[HSE12] PbSnS2 (P-1): computed E_gap = 1.22 eV [experiment: PbSnS2 (Pnma): optical gap 1.05 eV]
[optB88-vdW] GaBAs2 (P-4m2): bulk modulus B_0 = 84 GPa
[PBEsol+DMFT] PdPt2Al (P4/mmm): max. long-lived d moment (PM state) = 0.056 μ_B, largest instantaneous d-shell magnetic moment = 0.788 μ_B, quasi-particle mass in units of the bare band mass = 1.030
[r²SCAN] In6N2P3Sb (Pm): density of states within about 0.4 eV of the Fermi energy = 0.083 states/eV per atom
[MACE-MPA-0 (machine-learned potential)] Ag2SnSTe2 (P3m1): elastic modulus C11 = 49.58 GPa, elastic modulus C12 = 63.10 GPa, elastic modulus C13 = 43.43 GPa, elastic modulus C33 = 68.79 GPa, elastic modulus C44 = 0.57 GPa
[revTPSS] TiRhCoTl (I-4m2), lattice fixed to that of TiRhCoCd: magnetic moment per atom = 0.26 μ_B/atom
[r²SCAN] K4ZnAsP (R3m): length of lattice vector a = 5.683 Å, lattice parameter c = 26.48 Å, theoretical density = 2.204 g/cm^3, average distance from each atom to its closest neighbor = 2.862 Å
[WC] V2MoTiN4 (P-6m2) (remark: doubtful: it includes the strain energy of another functional's geometry): formation energy from the elements = -1.13 eV/atom
[GGA-PBEsol] CdCr2S4 thiospinel: formation energy from the elements = -0.70 eV/atom
[HSE] WCo2Al (Fm-3m) (remark: doubtful: it includes the strain energy of another functional's geometry): formation energy from the elements = -0.24 eV/atom
[GGA-PBEsol] YI3 (P63/m): average volume per atom = 40.6 Å^3/atom [experiment: YI3 (R-3): volume 42.23 Å³/atom (293 K, diffraction)]
[HSE] BaCaCuZn4Ge3 (P-4m2): density of states within about 0.4 eV of the Fermi energy = 0.270 states/eV per atom
[r²SCAN] La5Ag4Cd (P4/mmm), ε_biax = -1% in the (001) plane: length of lattice vector a = 3.787 Å, lattice parameter c = 19.56 Å, theoretical density = 7.333 g/cm^3, average distance from each atom to its closest neighbor = 3.304 Å, shortest Ag nearest-neighbour distance = 3.293 Å, longest Ag bond length in the first coordination shell = 3.310 Å
[GGA-PBEsol] CuSbS2 (R3m): theoretical density = 4.580 g/cm^3, average distance from each atom to its closest neighbor = 2.351 Å, length of lattice vector a = 4.391 Å, lattice parameter c = 16.24 Å, average nearest-neighbor distance at the 4-coordinate Sb site = 2.528 Å [experiment: CuSbS2 (orthorhombic, Pnma): density 4.98 g/cm³]
[SevenNet-l3i5 (machine-learned potential)] Cr3Si-type V3Pt, pressurized to 4.5 GPa: average volume per atom = 13.7 Å^3/atom [experiment: V3Pt (Pm-3n) at ambient pressure: volume 13.89 Å³/atom (diffraction)]
[GGA-PBEsol] LaAuZn2Si (Imm2), -1.2% uniaxial strain along [100]: density of states within about 0.2 eV of the Fermi energy = 0.353 states/eV per atom, strain energy = 0.789 meV atom⁻¹, uniaxial normal stress (compression negative) = -1.082 GPa
[HSE] SrNiTeO6 (P312): formation energy from the elements = -1.53 eV/atom
[r²SCAN] scheelite ZrGeO4, ε_biax = -1% in the (001) plane: average volume per atom = 10.4 Å^3/atom [experiment: unstrained ZrGeO4 (I41/a): volume 10.41 Å³/atom (diffraction)]
[GGA-PBEsol] 1T-MoSe2: R(589 nm) = 44.56 %, RI at 589 nm = 2.932, extinction coefficient at 589 nm = 2.386, RI at 193 nm = 1.706, extinction coefficient at 193 nm = 1.732 [experiment: MoSe2 (2H, P63/mmc): refractive index 4.8 (at 630 nm, Kramers-Kronig reflectivity)]
[v2-sregTM] Fe4PtPd3 (C2/m): magnetic moment per atom = 1.65 μ_B/atom
[PBEsol+DMFT] Co3Pt5 (Pmm2): max. long-lived d moment (PM state) = 1.444 μ_B, largest instantaneous d-shell magnetic moment = 1.862 μ_B, quasi-particle mass in units of the bare band mass = 2.785
[GGA-PBEsol] Sc2MnS (Cmcm): average volume per atom = 17.1 Å^3/atom
[TM] RuSi (P63/mmc): average volume per atom = 14.0 Å^3/atom
[GGA-PBEsol] FePt5 (P4/mmm): theoretical density = 19.71 g/cm^3, average distance from each atom to its closest neighbor = 2.680 Å, length of lattice vector a = 2.735 Å, lattice parameter c = 11.61 Å, average nearest-neighbor distance at the 12-coordinate Fe site = 2.661 Å
[r²SCAN] LaTeSe2O (P4/nmm), ε_biax = +2.25% in the (001) plane: length of lattice vector a = 4.244 Å, lattice parameter c = 13.69 Å, theoretical density = 5.931 g/cm^3, average distance from each atom to its closest neighbor = 2.590 Å, shortest Se nearest-neighbour distance = 2.546 Å, longest Se bond length in the first coordination shell = 3.209 Å
[GGA-PBEsol] VPd7 (Fm-3m): average volume per atom = 14.4 Å^3/atom
[LDA] In3GaPAs3 (P3m1): average volume per atom = 25.3 Å^3/atom
[GGA-PBEsol] Fe7Pd (I4/mmm): lowest Γ-point phonon frequency excluding acoustic modes (imaginary reported as negative) = 160.2 cm^-1
[r²SCAN] InScTl2Se4 (P2/m): bulk modulus B_0 = 46 GPa
[r²SCAN] Co3Ga2In2 (R-3m): length of lattice vector a = 4.268 Å, lattice parameter c = 19.65 Å, theoretical density = 8.771 g/cm^3, average distance from each atom to its closest neighbor = 2.440 Å, shortest In nearest-neighbour distance = 2.550 Å, longest In bond length in the first coordination shell = 3.175 Å
[HSE] Zr2W3Cr (R-3m): density of states within about 0.2 eV of the Fermi energy = 0.332 states/eV per atom
[PET-OMat-S (machine-learned potential)] Zr4P3O (Cmmm), +3.6% shear, axes [001] and [010]: strain energy = 2.903 meV atom⁻¹, stress in shear = 1.529 GPa